| Compound | Symmetry | Method | Calculated band gap [eV] | experiment |
|---|---|---|---|---|
| triclinic Ge2HfN4O2Si | P1 | PBEsol | 2.75 | - |
| CsCl-type BrCs | Pm-3m | LDA | 4.03 | band gap = 7.3 eV |